Within GGA-PBEsol, Sr3ZrTiRuO9 in P3m1 (-1.6% uniaxial strain along [0001]) is found to have a theoretical band gap E_g of 0.00 eV. Within BLYP+D3, ZnCdSeTe in Pmm2, #25 (-0.8% (100) biaxial strain) is found to have a theoretical band gap E_g of 0.65 eV. Within HSE03, cubic perovskite TiBaO₃ ([110]–[001] shear strain: +5.4%) is found to have a theoretical band gap E_g of 2.78 eV. Experiment gives unstrained TiBaO3 (Pm-3m) a band gap of 3.41 eV (thermal gap from high-temperature equilibrium conductivity (above 600 C), conductivity minimum vs PO2). HgSe₂ in Pa3̄, #205 was studied in GGA-PBEsol, where its theoretical band gap E_g equals 0.00 eV. ordered SnS₁.₅Se₀.₅ in P3m1, #156 was studied in PBE0@PBE, where its theoretical band gap E_g equals 2.00 eV. Within GFN1-xTB (tight binding), GeSi9C4 in Cm (+1.5% biaxial strain in the (100) plane, other dimensions held) is found to have a theoretical band gap E_g of 0.00 eV. TiSiO₄ in P2/c, #13 (at 4 GPa) was studied in MS2, where its theoretical band gap E_g equals 2.89 eV. Within GGA-PBE, Li3AlAs2Mo2O14 in P-1 is found to have a theoretical band gap E_g of 2.83 eV. PbZnSSe in P3m1 was studied in GGA-PBEsol, where its theoretical band gap E_g equals 0.73 eV. An isolated sheet of In₂SbCl was studied in GGA-PBEsol, where its theoretical band gap E_g equals 0.96 eV. ordered CdTe₀.₇₅Se₀.₂₅ in P4̄3m, #215 was studied in HSE, where its theoretical band gap E_g equals 1.05 eV. Within HSE06@PBE, Ta3NbO10 in Pmm2 is found to have a theoretical band gap E_g of 3.65 eV. Within revPBE, Al₂CdS₄ in Fd3̄m, #227 (in the unit cell of ZnAl₂S₄) is found to have a theoretical band gap E_g of 2.70 eV. In the lab, unstrained Al2CdS4 (tetragonal, I-4) shows a band gap of 4.2 eV (approximate). ordered Si₀.₅Ge₀.₅ in Imm2, #44 (-1% (001) biaxial strain) was studied in GGA-PBE (remark: doubtful: the gap is so narrow that the bands may be crossed or inverted), where its theoretical band gap E_g equals 0.06 eV. When Si0.5Ge0.5 (alloy, amorphous) is measured, the optical gap is 1.45 eV (film, hydrogenated a-Si,Ge:H, about 50 at.% Ge, glow discharge, Tauc plot). Within SCAN, Ti₄Si₃C in Fmmm, #69 is found to have a theoretical band gap E_g of 0.00 eV. Within HSE03, Sc4InN5 in I4/m (-2.4% biaxial strain in the (100) plane) is found to have a theoretical band gap E_g of 1.83 eV. Within PBE0@PBE, SiGe3N4O2 in P1 (+0.8% uniaxial strain along [010]) is found to have a theoretical band gap E_g of 5.28 eV. Within PBE+D3(BJ), NiPS₃ in C2/m, #12 is found to have a theoretical band gap E_g of 0.44 eV. In the lab, it shows a band gap of 1.6 eV (monoclinic, approximate). WTi in P2₁/m, #11 (+1.5% (001) biaxial strain) was studied in LDA, where its theoretical band gap E_g equals 0.00 eV. Mo₄WAs₄P in Cm, #8 (+1.6% (001) biaxial strain) was studied in GGA-PBEsol, where its theoretical band gap E_g equals 0.00 eV. TiZrBa₂O₆ in P4mm, #99 (ε_[100] = -1%, uniaxial) was studied in HSE03, where its theoretical band gap E_g equals 3.81 eV. Experimentally, unstrained TiZrBa2O6 (alloy, Pm-3m) has a band gap of 3.3 eV (diffuse reflectance). Within GGA-PBE, Ti2NbVS8 in Pmmm (+4.5% shear strain between [010] and [100]) is found to have a theoretical band gap E_g of 0.00 eV. ZrTiSiGe in Pm (at 9 GPa) was studied in r2SCAN+rVV10, where its theoretical band gap E_g equals 0.00 eV. Fe₃InO₆ in R3, #146 was studied in GGA-PBEsol, where its theoretical band gap E_g equals 0.45 eV.